Computed values

At the DFT-r2SCAN level, a dilute solid solution of hafnium in Ir₃Se₈ [R3̄] (remark: it replaces Ir) shows a ΔH_sol at saturation of 1.96 eV and a change in volume on solute incorporation of 11.7 Å³ per solute atom.
At the r²SCAN+rVV10 level, InCuTe₂ [I4̄2d] shows a mean atomic volume of 29.8 Å³ per atom. When it is measured, the volume is 29.33 Å³/atom (diffraction).
At the DD-RSH-CAM level, Hᵢ in Na₃SbO₃ [I4̄3m] shows a (+1/0) CTL above the VBM of 3.16 eV, a (+1/0) CTL below the CBM of 2.32 eV, a (0/-1) CTL above the VBM of 3.76 eV and a (0/-1) CTL below the CBM of 1.72 eV.
At the DFT-HSE06 level, interstitial O in Ba2CaPd3O6 [Fmmm] (remark: further charges may be stable) shows a (0/-1) CTL above the VBM of 1.10 eV, a (0/-1) CTL below the CBM of 1.96 eV, a (-1/-2) CTL above the VBM of 1.79 eV and a (-1/-2) CTL below the CBM of 1.27 eV.